Formula  Space group  Case  Method  Remark  Result  measured
cubic ordered ZnSe0.25S0.75  P-43m, cubic  -  PBE  -  computed band gap 1.9 eV  -
trigonal Sn3SeTe2  P-3m1, trigonal  1 GPa  WC  -  computed band gap 0.0 eV  -
cubic Li3Ag  Fm-3m, cubic  -  PBE+SOC  -  computed band gap 0.0 eV  -
tetragonal Rb2KMn2F7  I4/mmm, tetragonal  -  PBE+U  -  largest spin moment on one atom 4.660 μB  -
monoclinic ordered Sn0.5Si0.5O2  C2, monoclinic  -  GLLB-SC  -  mean electron mass 0.76 electron masses  -
trigonal PbSi7C8  P3m1, trigonal  -  PBEsol  doubtful: the gap is so narrow that the bands may be crossed or inverted  computed smallest direct gap 0.712 eV  -
cubic AlP  F-43m, cubic  at the lattice parameters of AlAs  PBE+D3(BJ)  -  computed smallest direct gap 2.313 eV  unstrained AlP (F-43m): smallest direct gap = 3.6 eV (298 K, at zone centre)
rhombohedral perovskite KNbO3  -  -  PBEsol  -  energy of formation -2.7 eV per atom  KNbO3 (orthorhombic perovskite, Amm2): formation enthalpy = -1336 kJ/mol, or -2.769 eV/atom (powder, 298 K, oxide melt solution calorimetry with thermochemical cycle)